r²SCAN predicts that the (11-20) surface of rhombohedral Ge4Si3C (R3m, #160) (9.4 Å film) has a calculated bandgap of 0.00 eV. PBE gives the (100) surface of orthorhombic LaNiZnSi (Cmmm, #65) (4.2 Å film) a calculated bandgap of 0.00 eV. PBEsol predicts that monoclinic Mn2IrPt (C2/m, #12) (remark: not the ground state) has a calculated bandgap of 0.00 eV. HSE06@PBE gives orthorhombic PbBr2 (Cmce, #64) a calculated bandgap of 3.25 eV. Experimentally, PbBr2 (Pnma) has an optical gap of 3.93 eV (8 K, two-photon excitation spectroscopy). WC gives orthorhombic Pt3ZnO6 (Cmmm, #65) a calculated bandgap of 0.23 eV. r²SCAN gives rhombohedral ordered In0.5Al1.5O3 (R3, #146) a calculated bandgap of 4.43 eV. PBE+SOC gives a nanosheet of In3Ga3Se4Te2 a calculated bandgap of 1.47 eV. r²SCAN gives the (110) surface of Ta3Mo3N4 (P4mm) (6.5 Å film) a calculated bandgap of 0.00 eV.